Calculated properties

GFN1-xTB (tight binding) gives AlB<sub>3</sub>N<sub>3</sub>P [Pmm2] (remark: without LO-TO splitting) an ω<sub>max</sub>(Γ) of 1195 1/cm.
PBE+D3 predicts that Al2NP [R3m] (remark: without LO-TO splitting) has an ω<sub>max</sub>(Γ) of 640 1/cm.
PBE predicts that ScZnInO<sub>4</sub> [R3m] (remark: without LO-TO splitting) has an ω<sub>max</sub>(Γ) of 628 1/cm.
PET-OMat-S+D3(BJ) (machine-learned potential) gives In<sub>2</sub>Ga<sub>2</sub>SSe<sub>3</sub> [P3m1] (+1.5% biaxial strain in the (0001) plane) (remark: without LO-TO splitting) an ω<sub>max</sub>(Γ) of 279 1/cm.
WC predicts that NbN [Fm-3m] (remark: without LO-TO splitting) has an ω<sub>max</sub>(Γ) of 400 1/cm.
PBE gives MgCdTe<sub>2</sub> [P3m1] (remark: without LO-TO splitting) an ω<sub>max</sub>(Γ) of 236 1/cm.
PBE predicts that InAlO3 [P63/mmc] (remark: without LO-TO splitting) has an ω<sub>max</sub>(Γ) of 738 1/cm.
PET-OMAD-S+D3(BJ) (machine-learned potential) gives In<sub>2</sub>SeS [P-3m1] (-3% biaxial strain in the (0001) plane) (remark: without LO-TO splitting) an ω<sub>max</sub>(Γ) of 305 1/cm.
MACE-MPA-0 (machine-learned potential) gives Ba<sub>3</sub>Zr<sub>3</sub>In<sub>2</sub>C<sub>2</sub> [P-4m2] (remark: without LO-TO splitting) an ω<sub>max</sub>(Γ) of 489 1/cm.
MACE-MPA-0 (machine-learned potential) gives SrCaZr<sub>2</sub>O<sub>6</sub> [I-42m] (remark: without LO-TO splitting) an ω<sub>max</sub>(Γ) of 772 1/cm.
GFN1-xTB (tight binding) predicts that In2Ga2P3Sb [P3m1] (remark: without LO-TO splitting) has an ω<sub>max</sub>(Γ) of 361 1/cm.
Experimentally, SrTiO3 (cubic perovskite, Pm-3m) at ambient pressure has a highest zone-centre phonon of 544 cm⁻¹ (single crystal, 300 K, infrared ellipsometry). PBE gives cubic SrTiO<sub>3</sub> [Pm-3m] (at 16 GPa) (remark: without LO-TO splitting) an ω<sub>max</sub>(Γ) of 599 1/cm.
When Ge0.875Sn0.125 (alloy, diamond cubic, biaxially strained, Fd-3m) is measured, the highest zone-centre phonon is 295 cm⁻¹ (film, 125 K, Raman spectroscopy). PBE gives SnGe<sub>7</sub> [P-43m] (remark: without LO-TO splitting) an ω<sub>max</sub>(Γ) of 254 1/cm.
MACE-MPA-0 (machine-learned potential) gives Hf<sub>3</sub>Zr<sub>3</sub>C<sub>4</sub> [P3m1] (remark: without LO-TO splitting) an ω<sub>max</sub>(Γ) of 581 1/cm.
PET-OMat-S (machine-learned potential) gives Ga3AlAs4 [Amm2] (at 8 GPa) (remark: without LO-TO splitting) an ω<sub>max</sub>(Γ) of 394 1/cm.
As measured, LiH (Fm-3m) has a highest zone-centre phonon of 592 cm⁻¹ (zone-centre TO phonon). PBEsol predicts that rock-salt LiH (remark: without LO-TO splitting) has an ω<sub>max</sub>(Γ) of 629 1/cm.